First-principles data

Task: estimate the r2SCAN result for WAl2 (Cmcm).
Answer: bulk modulus 171 GPa
In the lab, WAl2 (P6422) shows a bulk modulus of 168 GPa (powder X-ray diffraction in a diamond-anvil cell to 31.5 GPa).